Calculated properties

* IrPt3Si4 (Pm), +1.2% biaxial strain in the (010) plane: PET-MAD-S 1.6 (machine-learned potential) energy relative to the unstrained cell 3.778 meV/atom, mean in-plane stress, positive in tension 3.276 GPa
* FeSe2 (Pa-3): PBE+D3(BJ) volume 16 Å³ per atom; vs lab value: FeSe2 (Pnnm): volume 16.52 Å³/atom (198 K, diffraction)